compound	symmetry	case	method	result	experimental value
monoclinic GaNaP	C2/m	-	r2SCAN+rVV10	bulk modulus K 45 GPa	-
tetragonal InGe2Sb	I-42d	-	r2SCAN+rVV10	elongation of the crystal's equilibrium form 1; flatness of the equilibrium crystal habit 1.08; mean surface energy of the equilibrium morphology 0.713 J/m^2; E_f of a 5 nm nanoparticle 0.238 eV/atom; Wadell sphericity of the Wulff polyhedron 0.95	-
trigonal InZn2AsTe2	P3m1	V_Te× center, Te-rich	DFT (r2SCAN)	defect formation energy 3.22 eV	-
Ca3ZnO	Pm-3m	-	DFT (r2SCAN)	total magnetic moment per atom 0.00 μB/atom	-
rhombohedral Pt2Se3	R-3m	-	r2SCAN+rVV10	volume per atom 20.2 A^3/atom	-
ZrCo3B2	P6/mmm	-	DFT (r2SCAN)	volume per atom 10.2 A^3/atom	volume = 10.39 Å³/atom (diffraction)
Co2AlGe2	P-3m1	(0001) surface	DFT (r2SCAN)	DFT-r2SCAN adsorption energy of atomic hydrogen 0.064 eV; CO adsorption energy (r2SCAN) -1.05 eV; E_ads(H) − E_ads(CO) (r²SCAN) 1.11 eV	-
triclinic CrTe8Se7O32	P1	-	DFT (r2SCAN)	mass density 4.71 g cm⁻³; formation energy ΔE_cp relative to the most competing phases 41 meV atom⁻¹; energy of cohesion 3.67 eV/atom	-